- SnPbGe2 (Pmc21): OFR2 cell volume per atom 30 Å³ per atom
- LiCo2GaSe4 (lithium cobalt gallium selenide) (I-42m): HSE06 cell volume per atom 23 Å³ per atom
- intermetallic Au3Li (P4/mmm): HISS cell volume per atom 16 Å³ per atom [experiment: Au3Li (Pm-3m): volume = 15.68 Å³/atom (diffraction)]
- body-centered cubic elemental sodium, biaxially strained by -2.25% in the (111) plane: MACE-MPA-0 (machine-learned potential) cell volume per atom 35 Å³ per atom [experiment: unstrained Na (Im-3m): volume = 37.71 Å³/atom (5 K, diffraction)]
- xenotime-type gadolinium(III) arsenate: PBE0 cell volume per atom 14 Å³ per atom
- Ag2CdPbTe4 (silver cadmium lead telluride) (I-42m): HSE06 cell volume per atom 35 Å³ per atom
- CdSiPBi (I2_12_12_1): CAM-B3LYP cell volume per atom 27 Å³ per atom
- Li3N (trilithium nitride) (Pm-3m), -1% [001] uniaxial strain: BEEF-vdW cell volume per atom 14 Å³ per atom [experiment: unstrained Li3N (P6/mmm): volume = 11.36 Å³/atom (diffraction)]
- KRb3Pd2O4 (potassium rubidium palladium oxide) (Cm): PBEsol cell volume per atom 17 Å³ per atom
- BeCdSSe (Pmc2_1): PET-MAD-S 1.6 (machine-learned potential) cell volume per atom 21 Å³ per atom
- SrZnO2 (strontium zincate) (Cmcm): SevenNet-l3i5+D3(BJ) (machine-learned potential) cell volume per atom 14 Å³ per atom [experiment: SrZnO2 (Pnma): volume = 13.90 Å³/atom (diffraction)]
- CaAl3Ge (calcium aluminum germanide) (Cm): PBEsol cell volume per atom 20 Å³ per atom
- SnSi5 (tin silicide) (I-4m2): PBEsol cell volume per atom 22 Å³ per atom
- intermetallic NbRu3 (R-3m): SevenNet-0 (machine-learned potential) cell volume per atom 15 Å³ per atom
- LiSrP (lithium strontium phosphide) (P-6m2), biaxially strained by +2.4% in the (11-20) plane: AM05 cell volume per atom 23 Å³ per atom
- intermetallic TaNbNi (P4/nmm): PBEsol cell volume per atom 15 Å³ per atom
- NiAlGe (nickel aluminum germanide) (P4/nmm): PBEsol cell volume per atom 14 Å³ per atom
- NaCdIrH6 (sodium cadmium iridium hydride) (F-43m): r2SCAN cell volume per atom 9 Å³ per atom
- K2CrO2 (potassium chromium oxide) (P-3m1): PBEsol cell volume per atom 19 Å³ per atom
- NaTlSe2S (Cm): r2SCAN cell volume per atom 28 Å³ per atom
- LaSeO3F (P-1), -3% [001] uniaxial strain: mBEEF cell volume per atom 19 Å³ per atom
- LiBaInSb2 (lithium barium indium antimonide) (I-4m2): PET-OMat-S (machine-learned potential) cell volume per atom 31 Å³ per atom
- intermetallic TiZnAl (P-6m2): MS2 cell volume per atom 15 Å³ per atom
- intermetallic TiIrHgAl (F-43m): r2SCAN cell volume per atom 16 Å³ per atom
- Pb2SnSe3 (lead tin selenide) (P-3m1): PBEsol cell volume per atom 28 Å³ per atom
- intermetallic RuRh3Au4 (C222): WC cell volume per atom 15 Å³ per atom
- ZnAlAsS (R3m): MACE-MPA-0 (machine-learned potential) cell volume per atom 22 Å³ per atom
- β-lithium aluminide (Fd-3m): BLYP cell volume per atom 17 Å³ per atom
- MgCuZn2Se4 (magnesium copper zinc selenide) (I-42m): PBEsol cell volume per atom 23 Å³ per atom
- Mg2CdZnTe4 (magnesium cadmium zinc telluride) (P-4m2), 6 GPa: rSCAN cell volume per atom 29 Å³ per atom
- MgZnSe2 (magnesium zinc selenide) (R-3m), biaxially strained by +2% in the (0001) plane: PBEsol cell volume per atom 20 Å³ per atom
- SrPtTeO6 (P312), -3% biaxial strain in the (0001) plane: PBEsol cell volume per atom 14 Å³ per atom